Calculated properties

r2SCAN meta-GGA run on Zn4Cu in I4/mmm, on the lattice of Pt4Cu finished: DOS within ~0.2 eV of EF = 0.273 states/eV per atom
r2SCAN+SOC run on CaZn2Ga4 in I4/mmm, #139 finished: DOS within ~0.2 eV of EF = 0.273 states/eV per atom
r2SCAN-L run on VAu4 in I4/mmm, +3% biaxial strain in the (001) plane finished: DOS within ~0.2 eV of EF = 0.689 states/eV per atom, E_strained − E_unstrained = 9.450 meV atom⁻¹, average in-plane stress (tensile positive) = 2.739 GPa
mBEEF run on IrB in P63/mmc, #194 finished: DOS within ~0.2 eV of EF = 0.137 states/eV per atom
HSE06 hybrid DFT run on Y2C electride finished: DOS within ~0.2 eV of EF = 0.463 states/eV per atom, Fermi-surface average of vF = 3.972 10⁵ m/s
r2SCAN meta-GGA run on D019 Fe3Sn in P63/mmc, +1% uniaxial strain along [1-100], other dimensions held finished: DOS within ~0.2 eV of EF = 0.534 states/eV per atom, spin polarization ratio near the Fermi energy = -32.40 %, highest spin moment of any atom = 2.808 Bohr magnetons; vs measured: unstrained Fe3Sn (P63/mmc): ordered moment 2.27 μB (single crystal, for Fe, 2 K, SQUID saturation magnetisation per Fe)
r2SCAN meta-GGA run on MgTiPtPd in F-43m, #216 finished: DOS within ~0.2 eV of EF = 0.719 states/eV per atom, Fermi-surface average of vF = 3.979 10⁵ m/s, Drude ħω_p (rms average over x, y and z) = 4.490 eV, ρ × λ (directional average) = 10.18 10⁻¹⁶ Ω m²
SCAN run on ZrCuAuZn in F-43m, #216 finished: DOS within ~0.2 eV of EF = 0.345 states/eV per atom, Fermi-surface average of vF = 5.465 10⁵ m/s
r2SCAN meta-GGA run on TlAu2Sb in R-3m, #166 finished: DOS within ~0.2 eV of EF = 0.455 states/eV per atom, Fermi-surface average of vF = 9.799 10⁵ m/s
DFT-LDA run on Na2AgAuSe2 in P-6m2 finished: DOS within ~0.2 eV of EF = 0.034 states/eV per atom
r2SCAN meta-GGA run on white tin (Sn), uniaxial strain ∥ [100]: +1.5% finished: DOS within ~0.2 eV of EF = 0.447 states/eV per atom, Fermi-surface average of vF = 13.19 10⁵ m/s, E_strained − E_unstrained = 0.989 meV atom⁻¹, σ_uniaxial (tensile > 0) = 0.866 GPa
HISS run on V5W4 in P-3m1 finished: DOS within ~0.2 eV of EF = 0.714 states/eV per atom
r2SCAN+rVV10 run on Rh2Co3Ni in C2/m, #12, uniaxial strain ∥ [001]: +2% finished: DOS within ~0.2 eV of EF = 0.845 states/eV per atom, spin polarization ratio near the Fermi energy = -58.14 %, highest spin moment of any atom = 2.095 Bohr magnetons
AM05 run on RhZn2Ga in P4/mmm, #123 finished: DOS within ~0.2 eV of EF = 0.385 states/eV per atom, Fermi-surface average of vF = 7.799 10⁵ m/s
MS-B86bl run on Sn2O in P-3m1 finished: DOS within ~0.2 eV of EF = 0.432 states/eV per atom, Fermi-surface average of vF = 9.210 10⁵ m/s
r2SCAN meta-GGA run on NbVMo2 in P4/mmm, #123 finished: DOS within ~0.2 eV of EF = 0.663 states/eV per atom, Fermi-surface average of vF = 6.817 10⁵ m/s, Drude ħω_p (rms average over x, y and z) = 7.951 eV, ab-plane unscreened plasma frequency = 7.913 eV, ħω_p,c = 8.025 eV, ρ × λ (directional average) = 6.397 10⁻¹⁶ Ω m²